- Li₂S₃Si (Cmc2₁): DFT (LDA) volume per atom 18.6 Å^3/atom
- Cu2Ni2Zn4SiGe (P2/m): HSEsol volume per atom 13.4 Å^3/atom
- CoFe₄Mn₂ (R3m): MEAM (force field) volume per atom 11.9 Å^3/atom
- half-Heusler RhSbTh: r2SCAN+SOC volume per atom 25.1 Å^3/atom
- NiPt₈ (I4/mmm): MEAM (force field) volume per atom 14.6 Å^3/atom
- NbO₅Ta (Pmc2₁): MACE-MPA-0 (machine-learned potential) volume per atom 17.6 Å^3/atom
- SeSn (P2₁/m): DFT (LDA) volume per atom 25.4 Å^3/atom [measured: SeSn (Fm-3m): volume = 27.27 Å³/atom (diffraction)]
- Ti2WAl (Fm-3m): EAM (force field) volume per atom 17.6 Å^3/atom
- ClI₅Mn₂ (Amm2): rev-vdW-DF2 volume per atom 32.2 Å^3/atom
- corundum-type O₃V₂: DFT (r2SCAN) volume per atom 10.1 Å^3/atom [measured: volume = 9.91 Å³/atom (diffraction)]
- Ag₄Cu₃ (I4/mmm): PET-MAD-S 1.6 (machine-learned potential) volume per atom 14.8 Å^3/atom
- AlAu₂InTe₄ (I4̄2m): DFT (PBEsol) volume per atom 31.1 Å^3/atom